Calculations on LiAg3H4F8 in R-3m with DFT-r2SCAN yield a calculated band gap E$_{g}$ of 2.34 eV. With PET-OMAD-S (machine-learned potential), we obtain for NaZnAs in P4/nmm (remark: without LO-TO splitting) a top zone-centre optical mode of 223 1/cm. Calculations on vacancy-ordered double perovskite Cs2SnCl6 in Fm-3m (-3% biaxial strain in the (110) plane, other dimensions held) with DFT-PBE yield a ⟨d$_{NN}$⟩ of 2.745 Å, a d$_{min}$(Cs–first shell) of 3.694 Å and a maximum first-shell bond length around cesium of 3.806 Å. Calculations on an isolated sheet of Br$_{6}$PbTi (+0.8% uniaxial strain along the shortest lattice vector) with DFT-HSE06 yield an ionisation energy of 7.17 eV. With DFT-PBEsol, we obtain for Ti3C2Ge in P63/mmc (-1.6% biaxial strain in the (0001) plane) an a of 3.018 Å, a lattice parameter c of 17.88 Å, a mass per unit volume of 5.656 g/cm3, a ⟨d$_{NN}$⟩ of 2.188 Å, a d$_{min}$(Ge–first shell) of 2.724 Å and a maximum first-shell bond length around germanium of 3.018 Å. Experiment gives unstrained Ti3C2Ge (312 MAX phase, P63/mmc) a density of 5.6 g/cm³. Experiment gives unstrained Ti3C2Ge (P63/mmc) a = 3.09, c = 17.764 Å (powder X-ray diffraction). With DFT-PBE, we obtain for monoclinic CdO$_{2}$Sn in Pm a heat of formation of -1.09 eV per atom. Calculations on trigonal ordered Sc$_{0.5}$Ga$_{0.5}$N in P3m1 (in the unit cell of ScInN$_{2}$) with DFT-PBEsol yield a lowest zone-centre optic mode frequency (negative when imaginary) of 147.2 1/cm and an orientationally averaged electronic relative permittivity ε$_{r}$,∞ of 7.277. Calculations on cubic BiHg$_{3}$ in Fm-3m with DFT-PBE (remark: without LO-TO splitting) yield a top zone-centre optical mode of 50 1/cm.